First-principles data

- Ta(AsO3)(TeO3) (P21): DD-RSH-CAM with spin-orbit coupling calculated DD-RSH-CAM E_g(min. direct) − E_g(fundamental) 0.09 eV
- BiNbO4 (C2/c): r²SCAN+rVV10 heat of formation -2.34 eV atom⁻¹
- brownmillerite-type Sr2Fe2O5 (110) (Ima2): r²SCAN IP 3.77 eV
- LaNbO4 (C2/c): HSE06 calculated direct band gap 5.40 eV [experiment: LaNbO4 (monoclinic fergusonite, C2/c): band gap = 4.35 eV (powder, UV-vis diffuse reflectance)]
- Rb4Bi4O11F (I4/mmm): r²SCAN+rVV10 D_calc 7.45 g/cm3, E_hull (compound itself excluded from the hull) 41 meV per atom, cohesion energy 3.70 eV atom⁻¹, total DOS at the Fermi energy 0.05 per eV per atom
- rock-salt LaAs (Fm-3m): r²SCAN+rVV10 calculated bandgap energy 0.00 eV
- SrMg2Ga2N4 (P4/m): r²SCANh net spin moment 0.00 μB/atom
- RbFeO2 (P212121): r²SCAN+U D_calc 4.26 g/cm3